According to DFT-PBE, a mercury-on-aluminum substitution (Hg$_{Al}$) (site 1 of 2) in InGaAlAs$_{3}$ (P1, #1) (1 out of 4) has a substitution energy of 1.6 eV. At the PBE+rVV10L level, WVS4 (tungsten vanadium sulfide) (C2/m) shows a calculated band gap of 0.0 eV. According to MACE-MPA-0 (machine-learned potential), marcasite-type nickel diantimonide(0 1 0) surface (9.5-Å-thick slab) has a surface energy of 0.6 J/m2. At the PBE+rVV10L level, a nanosheet of WReSe$_{4}$ (Cm, #8) (1L) shows a calculated band gap of 0.0 eV. At the DFT (LDA) level, a nanosheet of α-germanium selenide (1L) shows a calculated smallest direct gap of 1.081 eV. In the lab, GeSe (Pnma) shows a smallest direct gap of 1.52 eV (nanostructure, 4 layers, diffuse reflectance). At the DFT-PBEsol level, a (0 0 1)-oriented surface of ZnSnO$_{3}$ (zinc metastannate) (C2/m, #12) (11.8-Å-thick slab) shows an ionization energy of 7.8 eV. According to PET-OMat-S (machine-learned potential), TiCrSb$_{2}$(11$\bar{2}$0) surface (P$\bar{3}$m1, #164) (4.0-Å-thick slab) has a surface energy of 0.8 J/m2. At the PET-OMat-S (machine-learned potential) level, In2S2Se (C2) shows a bulk modulus of 64 GPa.